DFT results

RhCu (Pmma), +1.2% uniaxial strain along [010]; DFT-PBEsol; computed electronic band gap 0.00 eV
delta-NbN; DFT-PBE; Fermi velocity averaged over the Fermi surface 8.947 10⁵ m/s
HfGeZr2O8 (#1), +1.5% [100] uniaxial strain; PET-MAD-S 1.6 (machine-learned potential); mean atomic volume 11.3 Å^3/atom
marcasite-type FeSe2, under biaxial strain of +1% in the (010) plane; DFT-PBE; longest Se–neighbour distance in the first coordination sphere 2.615 Å; lattice strain perpendicular to the (010) planes -0.290 %
Er2FeBC (Pnma); DFT-PBE; cell length a 6.367 Å; lattice parameter b 5.023 Å; lattice parameter c 9.708 Å
CsLaSn2O6 (#121); DFT-PBE (remark: doubtful); hole effective mass (harmonic mean over directions) 2.546 m0
zincblende HgSe (#216); SevenNet-0+D3(BJ) (machine-learned potential); longitudinal wave speed cL in a polycrystal 2.725 km s⁻¹; isotropic aggregate VS 0.987 km s⁻¹; Debye temperature derived from elastic moduli 107.9 K [experimental value: Debye temperature = 151 K (from elastic constants, 10 MHz pulse-echo elastic constants)]
NbW2CN2 (#187), -1.2% [0001] uniaxial strain; PET-OMAD-S (machine-learned potential); mean atomic volume 10.3 Å^3/atom
Heusler FeCo2Ge (#225); MACE-MPA-0 (machine-learned potential); mean atomic volume 11.8 Å^3/atom
SnGeSi4As8 (Pm); PET-OMAD-S (machine-learned potential); formation enthalpy 0.18 eV per atom
fluorite-type Al2Cu, under biaxial strain of +3% in the (001) plane; DFT-PBEsol; lowest ω_opt(Γ) (< 0 if imaginary) 243.4 cm^-1
BiSbAs2O10 (#2); MACE-MPA-0 (machine-learned potential) (remark: without LO-TO splitting); maximum zone-center phonon frequency (no LO-TO splitting) 823 cm^-1
HfTi2C2N (#164); PET-OMAD-S (machine-learned potential); elastic stiffness constant C44 193.6 GPa; Voigt-Reuss-Hill Poisson ratio ν_VRH 0.211; longitudinal wave speed cL in a polycrystal 7.641 km s⁻¹; isotropic aggregate VS 4.622 km s⁻¹; Debye temperature derived from elastic moduli 695.3 K
Zr3GeO8 (#47); DFT-PBE; mean atomic volume 12.4 Å^3/atom [experimental value: Zr3GeO8 (I-42m): volume = 10.91 Å³/atom (diffraction)]
ZnIn2SiO6 (#148), under biaxial strain of +1% in the (0001) plane; DFT-PBE; computed direct gap Eg,dir 1.500 eV
PbSi2C2Sn (P3m1); DFT-PBEsol; electronic DOS in a window of about ±0.2 eV centered on the Fermi energy 0.314 states/eV per atom
MnCl2 (#164); rVV10 (remark: not the ground state); mass per unit volume 3.062 g/cm^3; average nearest-neighbour interatomic distance 2.556 Å; cell length a 3.705 Å; lattice parameter c 5.740 Å; average of the 6 shortest interatomic distances from the Mn site 2.556 Å [experimental value: MnCl2 (scacchite, R-3m): density = 2.977 g/cm³ (given as specific gravity)]
rocksalt LaP; DFT-PBEsol; mean atomic volume 26.8 Å^3/atom [experimental value: volume = 27.18 Å³/atom (diffraction)]
ordered PdGe0.5Si0.5 (#31); DFT (LDA) (remark: doubtful: it includes the strain energy of another functional's geometry); formation enthalpy -0.54 eV per atom
WSSe, sheet; DFT-PBEsol (remark: doubtful); electron affinity 3.97 eV
BaAlSn (P-6m2), on the lattice of BaAlGe; PET-MAD-S 1.6 (machine-learned potential); elastic stiffness constant C44 38.45 GPa; Voigt-Reuss-Hill Poisson ratio ν_VRH 0.278; longitudinal wave speed cL in a polycrystal 4.689 km s⁻¹; isotropic aggregate VS 2.601 km s⁻¹; Debye temperature derived from elastic moduli 283.0 K
Au4GaPb (#146); revPBE+D3(BJ) (remark: doubtful: it includes the strain energy of another functional's geometry); formation enthalpy 0.02 eV per atom
Ba2Sr2Sn3Si5 (#8), biaxially strained by -3% in the (001) plane, cell otherwise fixed; DFT-r2SCAN; electronic DOS in a window of about ±0.4 eV centered on the Fermi energy 0.166 states/eV per atom; average in-plane stress (tensile positive) -4.566 GPa
ZnO, biaxially strained by +1.5% in the (0001) plane, cell otherwise fixed; DFT-PBE; average nearest-neighbour interatomic distance 2.024 Å; shortest Zn–X distance (X in the first shell) 2.024 Å; longest Zn–neighbour distance in the first coordination sphere 2.030 Å
YScAl2N4 (#25), under biaxial strain of -2% in the (001) plane; DFT-PBE (remark: doubtful); effective mass of electrons 0.35 m0
K3Li3PAs (#160); PET-MAD-S 1.6 (machine-learned potential); lowest ω_opt(Γ) (< 0 if imaginary) 60.22 cm^-1
HfZrO4 (Cmmm), +1.5% biaxial strain in the (001) plane; DFT-PBE; computed direct gap Eg,dir 3.479 eV
CoAl3 (#166); DFT-PBE; magnetization M 0.13 μB per atom
TiVSi4 (#22); DFT (LDA); formation enthalpy -0.61 eV per atom
2H-ZnS, -3% [1-100] uniaxial strain; DFT-PBE; cell length a 3.772 Å; lattice parameter c 6.338 Å; mass per unit volume 4.058 g/cm^3; average nearest-neighbour interatomic distance 2.337 Å; shortest Zn–X distance (X in the first shell) 2.337 Å; longest Zn–neighbour distance in the first coordination sphere 2.357 Å [experimental value: unstrained ZnS (wurtzite 2H, P63mc): density = 4.09 g/cm³ (X-ray density); unstrained ZnS (wurtzite, P63mc): a = 3.84, c = 6.28 Å]
BaSrHf2O6 (#38); GW (G0W0@PBE); computed electronic band gap 5.19 eV
CuPt2FeO4 (#12), under biaxial strain of +1.5% in the (010) plane; DFT-PBE; longest Fe–neighbour distance in the first coordination sphere 1.967 Å; lattice strain perpendicular to the (010) planes -1.107 %